Task: estimate the r2SCAN result for tetragonal TaPd<sub>5</sub>Zn<sub>4</sub> in P4/mmm, tetragonal.
Answer: average volume per atom 14.4 Å^3/atom

Q: What does SG4 give for orthorhombic Ta<sub>4</sub>Mo<sub>2</sub>Zn<sub>3</sub>Ga in Amm2, orthorhombic?
A: The average volume per atom is 15.5 Å^3/atom.

Task: estimate the PBEsol result for Ta4GaB in P4/mcc.
Answer: average volume per atom 14.9 Å^3/atom

Q: What does r2SCAN give for Rb2Al2As2O in P-1?
A: The average volume per atom is 24.2 Å^3/atom.

Task: estimate the PBEsol result for 3R-CuGaO<sub>2</sub>.
Answer: average volume per atom 10.9 Å^3/atom
As measured, it has a volume of 11.32 Å³/atom (diffraction).

Q: What does r2SCAN+SOC give for rhombohedral Pt<sub>6</sub>In<sub>8</sub>Si in R-3, rhombohedral?
A: The average volume per atom is 19.5 Å^3/atom.

Task: estimate the PBEsol result for cubic MoFe<sub>2</sub>Al in Fm-3m, cubic (remark: not the ground state).
Answer: average volume per atom 12.1 Å^3/atom

Q: What does MACE-MPA-0 (machine-learned potential) give for rhombohedral CrWN<sub>2</sub> in R3m, rhombohedral (remark: not the ground state)?
A: The average volume per atom is 9.2 Å^3/atom.

Task: estimate the r2SCAN result for orthorhombic Nb<sub>3</sub>MoRu<sub>2</sub> in Cmmm, orthorhombic.
Answer: average volume per atom 16.0 Å^3/atom

Q: What does r2SCAN give for triclinic MgHgZn<sub>2</sub>Te<sub>3</sub>Se in P1, triclinic?
A: The average volume per atom is 29.8 Å^3/atom.

Task: estimate the PBEsol result for Sn3Ge3Se3STe2 in Cm.
Answer: average volume per atom 25.2 Å^3/atom

Q: What does SevenNet-l3i5 (machine-learned potential) give for tetragonal Pd<sub>4</sub>AuIn<sub>3</sub> in P4/mmm, tetragonal?
A: The average volume per atom is 17.7 Å^3/atom.

Task: estimate the r2SCAN result for RuCo2Ni2RhAl6 in Pmm2.
Answer: average volume per atom 12.2 Å^3/atom

Q: What does HSE06 give for monoclinic GaAl<sub>4</sub>As<sub>2</sub>Sb<sub>3</sub> in Cm, monoclinic?
A: The average volume per atom is 26.6 Å^3/atom.

Task: estimate the PBEsol result for monoclinic Li<sub>2</sub>AlGaSe<sub>4</sub> in C2, monoclinic (remark: doubtful: it relaxed to a cell whose proportions differ from the given one's by over 8%).
Answer: average volume per atom 23.2 Å^3/atom

Q: What does r2SCAN give for orthorhombic FrCs<sub>3</sub>CuBr<sub>3</sub> in Amm2, orthorhombic?
A: The average volume per atom is 50.0 Å^3/atom.